{"formula": "Mn₂HF₃", "sg": "P4̄2₁m, tetragonal", "xc": "r²SCAN+U", "shear modulus of elasticity [GPa]": 28, "modulus of elasticity in tension [GPa]": 76}
{"formula": "SrGeTeO6", "sg": "P312", "xc": "r²SCAN+rVV10", "shear modulus of elasticity [GPa]": 57, "modulus of elasticity in tension [GPa]": 148}
{"formula": "LuTi₂Ga₄", "sg": "I4/mmm, tetragonal", "xc": "r²SCAN", "shear modulus of elasticity [GPa]": 65.5, "modulus of elasticity in tension [GPa]": 163}
{"formula": "CsInP2", "sg": "P21", "xc": "r²SCAN+rVV10", "shear modulus of elasticity [GPa]": 15, "modulus of elasticity in tension [GPa]": 38}
{"formula": "BaSc(BO₃)(CO₃)", "sg": "R3c, rhombohedral", "xc": "r²SCAN", "shear modulus of elasticity [GPa]": 31, "modulus of elasticity in tension [GPa]": 82}
{"formula": "CaBe₄CN₂", "sg": "P4/mmm, tetragonal", "xc": "r²SCAN+rVV10", "shear modulus of elasticity [GPa]": 104, "modulus of elasticity in tension [GPa]": 258}
{"formula": "UBO₄", "sg": "I4₁/amd, tetragonal", "xc": "r²SCAN+U", "shear modulus of elasticity [GPa]": 85, "modulus of elasticity in tension [GPa]": 228}
{"formula": "MoTc", "sg": "Pm3̄m, cubic", "xc": "r²SCAN", "shear modulus of elasticity [GPa]": 108, "modulus of elasticity in tension [GPa]": 290}
{"formula": "platinum(IV) fluoride (PtF₄)", "sg": "C2/c, monoclinic", "case": "no spin", "xc": "r²SCAN+rVV10", "shear modulus of elasticity [GPa]": 15.6, "modulus of elasticity in tension [GPa]": 40}
{"formula": "HgTlSi₅As₃", "sg": "P3m1, trigonal", "xc": "r²SCAN+rVV10", "shear modulus of elasticity [GPa]": 17, "modulus of elasticity in tension [GPa]": 43}
{"formula": "KYO2", "sg": "R-3m", "xc": "r²SCAN+rVV10", "shear modulus of elasticity [GPa]": 56.8, "modulus of elasticity in tension [GPa]": 141}
{"formula": "ordered LiBr₀.₂₅Cl₀.₇₅", "sg": "Pm3̄m, cubic", "xc": "r²SCAN", "shear modulus of elasticity [GPa]": 22.1, "modulus of elasticity in tension [GPa]": 54}
{"formula": "Re3Ru2Be", "sg": "P-62m", "xc": "r²SCAN", "shear modulus of elasticity [GPa]": 107, "modulus of elasticity in tension [GPa]": 290}
{"formula": "Ca₂PbSnO₆", "sg": "R3, rhombohedral", "case": "no spin", "xc": "r²SCAN", "shear modulus of elasticity [GPa]": 55, "modulus of elasticity in tension [GPa]": 144}
{"formula": "molybdenum mononitride (MoN)", "sg": "P6̄m2, hexagonal", "expt.": "MoN (P63mc): shear modulus = 190 GPa (ultrasonic sound velocities)", "xc": "r²SCAN", "shear modulus of elasticity [GPa]": 207.9, "modulus of elasticity in tension [GPa]": 525}
{"formula": "Gd3Co4Zn2Si6", "sg": "I4/mmm", "xc": "r²SCAN", "shear modulus of elasticity [GPa]": 75, "modulus of elasticity in tension [GPa]": 187}
{"formula": "europium disilicide (EuSi₂)", "sg": "I4₁/amd, tetragonal", "xc": "r²SCAN", "shear modulus of elasticity [GPa]": 49, "modulus of elasticity in tension [GPa]": 117}
{"formula": "BaNiGe₃", "sg": "I4mm, tetragonal", "xc": "r²SCAN", "shear modulus of elasticity [GPa]": 46, "modulus of elasticity in tension [GPa]": 115}
{"formula": "titanium diphosphide (TiP₂)", "sg": "Pnma, orthorhombic", "xc": "r²SCAN", "shear modulus of elasticity [GPa]": 96, "modulus of elasticity in tension [GPa]": 233}
{"formula": "half-Heusler GdPtSb", "xc": "r²SCAN", "shear modulus of elasticity [GPa]": 49, "modulus of elasticity in tension [GPa]": 126}
{"formula": "HfPtGa", "sg": "P6₃/mmc, hexagonal", "case": "no spin", "xc": "r²SCAN", "shear modulus of elasticity [GPa]": 58, "modulus of elasticity in tension [GPa]": 156}
{"formula": "La₃Ti₂N₆", "sg": "I4/mmm, tetragonal", "xc": "GGA-PBE", "shear modulus of elasticity [GPa]": 72, "modulus of elasticity in tension [GPa]": 187}
{"formula": "Th3CoNi2In3", "sg": "P-62m", "case": "no spin", "xc": "r²SCAN", "shear modulus of elasticity [GPa]": 33, "modulus of elasticity in tension [GPa]": 91}
{"formula": "LiLaIr₂H₆", "sg": "Fm3̄m, cubic", "xc": "r²SCAN", "shear modulus of elasticity [GPa]": 39, "modulus of elasticity in tension [GPa]": 108}